DFT results

Q: What does Boltzmann equation in PET-MAD (on a structure that the potential relaxed and DFT didn't) give for Au1 In1 S2 in P63/mmc (temperature: 300)?
A: The direction-averaged lattice thermal conductivity at 300 K from the phonon BTE with a machine-learning interatomic potential is 6.00 W/m·K, the MLIP-BTE lattice thermal conductivity κL in the best-conducting direction at 300 K is 8.70 W/m·K, the lowest directional lattice thermal conductivity at 300 K from the Boltzmann transport equation with a machine-learning interatomic potential is 4.70 W/m·K, the anisotropy factor κ_lat(max)/κ_lat(min) at T = 300 K from the BTE with MLIP force constants is 1.87, the κL,avg (300 K, isotopically pure, BTE, MLIP) is 6.00 W/m·K and the average fractional linewidth Γ/ω at T = 300 K from the phonon BTE with an ML potential is 2.0 %.

Task: estimate the r²SCAN+rVV10 result for rock-salt manganese selenide.
Answer: formation energy -0.90 eV per atom
In the lab, MnSe (Fm-3m) shows a formation enthalpy of -37 kcal/mol (298 K).

Q: What does phonons at Γ and the response to a field (r²SCAN+rVV10) give for Be1 Ga2 Te4 in I-4?
A: The static dielectric constant used in AMSET is 11.3 and the effective polar optical phonon energy is 26 meV.

Task: estimate the r²SCAN+rVV10, from the optical spectrum result for niobium indium carbide MAX phase.
Answer: intraband plasma frequency 4.26 eV

Q: What does HSE06 give for potassium lutetium sulfide (KLuS2) in R-3m?
A: The calculated electronic band gap is 3.34 eV.
As measured, KLuS2 (R-3m) has an optical gap of 4.03 eV (at room temperature, by photoluminescence excitation, on Eu-doped single-crystalline platelets).

Q: What does r²SCAN+rVV10 give for Cl2 Li1 O4 Sb3 in Amm2?
A: The volume per atom is 16.2 Å3/atom.

Q: What does r2SCAN give for Ba1 P1 Pt1 in P213?
A: The ρ(300 K) is 136.1 μΩ·cm.

Task: estimate the r2SCAN result for Ga2 Li3 Zn1 in I41/amd.
Answer: smallest eigenvalue of the plasma frequency tensor 5.26 eV, α_sol (flat surface) 38 %, plasmonic quality factor −ε1/ε2 at 800 nm 2.85, R at 800 nm 82 %, visible light transmittance of a film 10 nm thick 45 % and polarization-dependent reflectance difference (800 nm) 5 points